## Ba2BO3Br [P321]
DFT-PBEsol results
average electronic part of the relative permittivity: 3.029
directionally averaged long-wavelength refractive index: 1.740
signed birefringence (n_ε − n_ω): -0.026

## tetragonal Nb5Ge3, (100) in-plane biaxial strain of -0.5%
PET-MAD-S 1.6 (machine-learned potential) results
volume: 16.7 Å³/atom

## Pd6NiZn [P4/mmm]
MACE-MPA-0 (machine-learned potential) results
elastic constant C44: 79.99 GPa
ν (Hill average): 0.346
polycrystalline longitudinal elastic wave velocity v_l: 4.530 km s⁻¹
polycrystalline transverse sound velocity: 2.197 km s⁻¹
elastic-constant Debye temperature T_D: 299.8 K

## Cu3Co [P4/nmm]
hybrid DFT (HSE06) results
computed E_g: 0.00 eV

## MoCs2I6 [P-3m1]
DFT-PBEsol results
magnetization M: 0.22 μ_B/atom

## Al2Ni3Mn [P4/mmm]
OFR2 results
mean density of states in a window of roughly ±0.2 eV centred on E_F: 0.519 states/eV per atom
electron spin polarization in an energy window around E_F: -23.65 %
maximum local spin moment: 3.574 μ_B

## Sn2CuLa [Cmcm]
DFT (r2SCAN) results
mean density of states in a window of roughly ±0.2 eV centred on E_F: 0.268 states/eV per atom

## In4NAs3 [P3m1]
DFT (LDA) results
mean density of states in a window of roughly ±0.2 eV centred on E_F: 0.102 states/eV per atom

## ordered Sc3Te0.5Se0.5 [Amm2], (001) in-plane biaxial strain of +2%
DFT (r2SCAN) results
energy relative to the unstrained structure: 8.589 meV/atom
mean in-plane stress (negative in compression): 2.838 GPa

## CoSi2 [Pnnm]
DFT (r2SCAN) results
enthalpy of formation: -0.09 eV atom⁻¹
experiment: CoSi2 (Fm-3m): formation enthalpy -98.7 kJ/mol (powder, 298 K, Knudsen effusion mass spectrometry)

## In2SeS [P21/m]
PET-OMAD-S+D3(BJ) (machine-learned potential) results
volume: 26.2 Å³/atom

## Ag2Au5Mn [I4/mmm]
DFT-PBEsol results
enthalpy of formation: -0.05 eV atom⁻¹

## Ru2InYO7 [Imma]
r2SCAN+rVV10 results
remark: not the ground state
enthalpy of formation: -1.99 eV atom⁻¹

## Rh6Ru2Cr [C2/m], (001) in-plane biaxial strain of -1.2%
DFT (r2SCAN) results
lattice parameter a: 13.76 angstrom
lattice parameter b: 2.651 angstrom
lattice parameter c: 6.709 angstrom
calculated density: 12.17 g/cc
mean nearest-neighbour (NN) spacing: 2.597 angstrom
smallest first-neighbour distance of rhodium: 2.573 angstrom

## CaTl2Bi2 [Cmcm]
PET-MAD-S 1.6 (machine-learned potential) results
remark: doubtful: it relaxed to a cell whose proportions differ from the given one's by over 8%
G_H: 11.22 GPa
Young's modulus (Voigt–Reuss–Hill average): 29.75 GPa
total-energy difference E − E_P63/mmc: -82.23 meV/atom
ν (Hill average): 0.326
polycrystalline longitudinal elastic wave velocity v_l: 2.180 km s⁻¹
polycrystalline transverse sound velocity: 1.107 km s⁻¹

## TlSrO6Br [P312]
optB88-vdW results
remark: doubtful
harmonic average of the effective mass of holes over crystal directions: 4.967 m_0

## AlIr3 [I4/mcm], (001) in-plane biaxial strain of +2%
PET-MAD-S 1.6 (machine-learned potential) results
energy relative to the unstrained structure: 15.37 meV/atom
mean in-plane stress (negative in compression): 8.211 GPa

## rhombohedral Sb2Te3 [R-3m], +1.12% shear strain between [1-100] and [0001]
r2SCAN+D3(BJ) results
energy relative to the unstrained structure: 0.259 meV/atom
shear stress τ: 0.220 GPa

## Nb3Si4C7 [R3m]
SevenNet-0 (machine-learned potential) results
B_0: 204 GPa

## FeY6As2 [P-62m]
DFT-PBEsol results
mean density of states in a window of roughly ±0.2 eV centred on E_F: 1.083 states/eV per atom
maximum local spin moment: 0.543 μ_B
magnetocrystalline anisotropy energy (positive for an easy axis): 0.003 meV/atom
magnetocrystalline anisotropy energy per unit volume (positive values favor an easy axis): 0.023 MJ/m³
orbital moment m_orb of the most strongly magnetic element: 0.025 μ_B
electron spin polarization in an energy window around E_F: 1.58 %

## AlGa6N2As5 [Cm]
GFN1-xTB (tight binding) results
volume: 20.0 Å³/atom

## AsSbSTe2 [Cm]
DFT-PBEsol results
calculated density: 6.057 g/cc
mean nearest-neighbour (NN) spacing: 2.669 angstrom
lattice parameter a: 17.98 angstrom
lattice parameter b: 4.037 angstrom
lattice parameter c: 7.383 angstrom
conventional unit cell angle β: 98.04 °

## Sn3Te4 [C2/m], at 4.5 gigapascals
DFT (r2SCAN) results
lattice parameter a: 16.12 angstrom
lattice parameter b: 4.094 angstrom
lattice parameter c: 7.177 angstrom
calculated density: 6.781 g/cc
mean nearest-neighbour (NN) spacing: 2.975 angstrom
mean radius of the first coordination shell around the tin site: 3.247 angstrom

## NiCo3Nb2Si4 [P-4m2]
PET-OMat-S (machine-learned potential) results
G_H: 91.12 GPa
Young's modulus (Voigt–Reuss–Hill average): 236.5 GPa
elastic constant C11: 295.9 GPa
elastic constant C12: 139.8 GPa
elastic constant C13: 142.3 GPa
elastic constant C33: 313.7 GPa